{"formula": "orthorhombic LuUO4", "sg": "Fddd", "xc": "r²SCAN", "formation energy [eV/atom]": -3.75}
{"formula": "triclinic MnGaSb2O6", "sg": "P-1", "xc": "r2SCAN+rVV10", "lead of parallel spins over the best other order [meV per magnetic atom]": -37}
{"formula": "Li2B2S5", "sg": "Fmm2", "xc": "r²SCAN", "net magnetic moment [μB/atom]": 0.00}
{"formula": "EuO", "sg": "P63/mmc", "xc": "r2SCAN+rVV10", "formation energy [eV/atom]": -2.92, "expt.": "EuO (Fm-3m): formation enthalpy = -592 kJ/mol (298 K)"}
{"formula": "hexagonal BaZnSn", "sg": "P6_3/mmc", "xc": "r2SCAN+rVV10", "net magnetic moment [μB/atom]": 0.00}
{"formula": "monoclinic Pb2ZnF6", "sg": "Cm", "xc": "HSE06", "volume [Å³/atom]": 15.1}
{"formula": "perovskite CaSnO3", "xc": "PBE", "calculated band gap [eV]": 2.35, "expt.": "band gap = 4.4 eV (powder, diffuse reflectance)"}
{"formula": "monoclinic Ba3P14", "sg": "C2/m", "xc": "r2SCAN+rVV10", "formation energy [eV/atom]": -0.52}
{"formula": "Ba2LaBiO6", "sg": "Fm-3m", "xc": "DD-RSH-CAM with spin-orbit coupling", "calculated band gap [eV]": 5.10, "expt.": "Ba2LaBiO6 (C2/m): band gap = 1.6 eV (optical absorption)"}
{"formula": "monoclinic Fe2Si2O7", "sg": "C2/m", "xc": "r²SCAN", "formation energy [eV/atom]": -2.35}
{"formula": "hexagonal NaPt3Tl2", "sg": "P6_3/mmc", "xc": "r2SCAN+rVV10", "volume [Å³/atom]": 21.1}
{"formula": "orthorhombic LiCd2", "sg": "Immm", "xc": "r²SCAN", "volume [Å³/atom]": 19.1}
{"formula": "monoclinic La2ZnPtO6", "sg": "P2_1/c", "xc": "r²SCAN", "volume [Å³/atom]": 12.6}
{"formula": "monoclinic Gd(NH2)F2", "sg": "P2_1/m", "xc": "r2SCAN+rVV10", "calculated band gap [eV]": 3.90}
{"formula": "KCuGaF6", "sg": "P-421m", "xc": "r2SCAN+rVV10", "net magnetic moment [μB/atom]": 0.00}
{"formula": "cubic MnFe2Co", "sg": "Fm-3m", "xc": "r²SCAN", "formation energy [eV/atom]": 0.04}
{"formula": "RbPbF3", "sg": "Pnma", "xc": "HSE06", "calculated least direct gap [eV]": 4.58}
{"formula": "α-LaB3O6", "xc": "PBE", "calculated band gap [eV]": 4.57}
{"formula": "Zr5Sn3C", "sg": "P63/mcm", "xc": "PBEsol", "density [g/cm³]": 7.74, "states at Fermi level [per eV per atom]": 0.71}
{"formula": "tetragonal CrF2", "sg": "P4_2/mnm", "xc": "r2SCAN+rVV10", "formation energy [eV/atom]": -2.66, "expt.": "CrF2 (P21/c): formation enthalpy = -779.9 kJ/mol (298 K)"}
{"formula": "β-SrCN2", "xc": "HSE06", "net magnetic moment [μB/atom]": 0.00}
{"formula": "MgSnBr4", "sg": "C2/m", "xc": "HSE06", "calculated band gap [eV]": 2.99}
{"formula": "Rb2CrF5", "sg": "P4/mmm", "xc": "r2SCAN+U", "volume [Å³/atom]": 18.8, "expt.": "Rb2CrF5 (Pnma): volume = 16.11 Å³/atom (diffraction)"}
{"formula": "rhombohedral AgBiS2", "sg": "R-3m", "xc": "HSE06", "calculated least direct gap [eV]": 1.85}